Computed values

ScTaO4 in Cmc21; DFT (r2SCAN); calculated min. direct gap: 3.900 eV
beta-quartz SiO2, [0001] axis strained uniaxially by +2%; WC; calculated min. direct gap: 5.850 eV [experiment: unstrained SiO2 (P42/mnm): optical gap 8.75 eV (single crystal, 290 K, optical absorption threshold)]